PbCl4 (lead chloride) in I-42m, no. 121, at 3 GPa | PBEsol+D3(BJ) | volume 24.5 Å^3/atom; vs measured: PbCl4 (C2/c) at ambient pressure: volume 30.40 Å³/atom (150 K, diffraction)